We ran PBEsol on ScSi2NbO8 [I-4] and found that its calculated widest gap near the Fermi level is 2.889 eV and its calculated gap between filled and empty levels is 2.889 eV.
When the neutral yttrium vacancy (VY) in BaYCo4P4 [P4/mmm] (40-atom simulation cell, with respect to the elemental phases) is calculated with MACE-MPA-0 (machine-learned potential), the formation energy is 3.24 eV.
When Cu2CdSnS3Se [Cm] is calculated with r2SCAN, the lattice constant a is 7.984 Å, the lattice constant b is 7.990 Å and the lattice constant c is 6.788 Å.
When the (110) surface of YAuAgIn [F-43m] (7.3 Å thick) is calculated with HSE06, the work function is 3.85 eV.
When the (11-20) surface of AuCu5Sn6 [R-3] (10.8 Å thick) is calculated with HSE06 (remark: doubtful: it includes the strain energy of another functional's geometry), the surface energy is 0.80 J/m2.
We ran PBEsol on the neutral lead vacancy (VPb) (site 2 of 4) in Pb7HgTe8 [Pmmm] (32-atom simulation cell, with respect to the elemental phases) and found that its formation energy is 1.88 eV.
When the neutral zinc vacancy (VZn) in Ca2Cu3Zn [Fmmm] (36-atom simulation cell, with respect to the elemental phases) is calculated with PBEsol, the formation energy is 0.83 eV.
Experiment gives CsH2N (P4/nmm) a formation enthalpy of -118.4 kJ/mol (powder, 298.15 K, National Bureau of Standards selected thermochemical value). We ran PBEsol+D3(BJ) on CsH2N [P2_1/m] (remark: doubtful: it includes the strain energy of another functional's geometry) and found that its formation energy is -0.45 eV/atom.
When LiBi3O4At2 [Amm2] is calculated with PBEsol, the bulk modulus is 43 GPa.
We ran HSE06+D3(BJ) on a sheet of Hf2ZrSnS8 [C2/m] (2 layers) and found that its electron effective mass is 0.37 m_e.
When Pd5AgSi [P4/mmm] is calculated with HISS, the density of states within about 0.4 eV of the Fermi level is 0.232 states/eV per atom.
When the (100) surface of Ru2CuAl3 [P4/nmm] (10.6 Å thick) is calculated with v2-sregTM (remark: doubtful), the density of states within about 0.2 eV of the Fermi level is 0.408 states/eV per atom.
We ran DSH on a neutral Sn-on-Zn antisite in ZnGa2SnN4 [I-4] (40-atom cell) and found that its calculated widest gap near the Fermi level is 1.481 eV and its calculated gap between filled and empty levels is 0.452 eV.
We ran optB88-vdW on the neutral strontium vacancy (VSr) in SrCaIr2Si2 [P4mm] (24-atom simulation cell, with respect to the elemental phases) (remark: doubtful: it includes the strain energy of another functional's geometry) and found that its formation energy is 2.46 eV.
When Ge substituting for Al (next to 10 Al and 2 Ni) in NiAl3 [Pmmm] (1 in 24) is calculated with PBEsol, the substitution energy is 0.27 eV.
When the (100) surface of Pt2ZnGa2 [P4/mbm] (13.9 Å film) is calculated with r2SCAN, the mean distance to the nearest neighbour is 2.537 Å, the distance between the film's outermost nuclei is 12.72 Å and the shortest distance between two atoms is 2.491 Å.
We ran PBEsol on the (001) surface of IrCo [I4_1/amd] (3.7 Å thick) and found that its density of states within about 0.2 eV of the Fermi level is 1.868 states/eV per atom, its spin polarisation near the Fermi level is -20.52 % and its largest spin moment on one atom is 1.183 μB.
When Ba3SrIr4 [Pm] is calculated with PET-OMat-S (machine-learned potential), the transverse speed of sound in a polycrystal is 1.426 km/s and the elastic Debye temperature is 152.5 K.
When neutral interstitial carbon (C(i)) in La3Cu4P4 [Immm] (supercell size: 33 atoms) is calculated with r2SCAN, the density of states within about 0.4 eV of the Fermi level is 0.317 states/eV per atom.
We ran rVV10 on W4Mo4Si12GeC19 [R3m] and found that its density of states within about 0.4 eV of the Fermi level is 0.384 states/eV per atom.
When a substitutional cobalt impurity at the nickel site (CoNi) in Y2NiZn [Fm-3m] (1/8 substitution) is calculated with PBEsol, the density of states within about 0.4 eV of the Fermi level is 0.700 states/eV per atom.
When Hf3NbS8 [P-3m1] is calculated with rVV10, the density of states within about 0.4 eV of the Fermi level is 0.240 states/eV per atom.
We ran EV93 on the (100) surface of NdZnAsO [P4/nmm] (4.0 Å film) and found that its largest spin moment on one atom is 2.909 μB.
We ran r2SCAN+SOC on Re substituting for Ta in C40 TaSi2 [P6422] (1 in 18) (remark: doubtful: it includes the strain energy of another functional's geometry) and found that its substitution energy is 0.89 eV.